formula  space group  system  theory  remark  result  experimental value
VCr₅  Cmmm, orthorhombic  -  HISS  -  calculated band gap 0.00 eV  -
Al₃S₄  Cmmm, orthorhombic  -  SCAN  -  density of states within about 0.2 eV of the Fermi level 0.131 states/eV per atom  -
ZnPbH₆  R3̄m, rhombohedral  -  vdW-DF-cx  -  density of states within about 0.2 eV of the Fermi level 0.186 states/eV per atom  -
NiWO₄  P2/c, monoclinic  -  LAK  -  net moment 0.33 μB per atom  -
Rb₂CdGeO₄  I4̄, tetragonal  -  DFT-LDA  doubtful: it includes the strain energy of another functional's geometry  energy of formation -1.82 eV per atom  -
In2AlN2P  P3m1  -  GGA-PBEsol  -  density of states within about 0.4 eV of the Fermi level 0.069 states/eV per atom  -
SrTa₄O₁₁  P6₃22, hexagonal  pressure: 16 GPa  HSE06 hybrid DFT  -  volume 12.1 Å³ per atom  SrTa4O11 (P6322) at ambient pressure: volume 13.05 Å³/atom (295 K, diffraction)
NaAgCdSeS  P3m1  -1.5% uniaxial strain along [1-100]  GGA-PBEsol  -  volume 22.2 Å³ per atom  -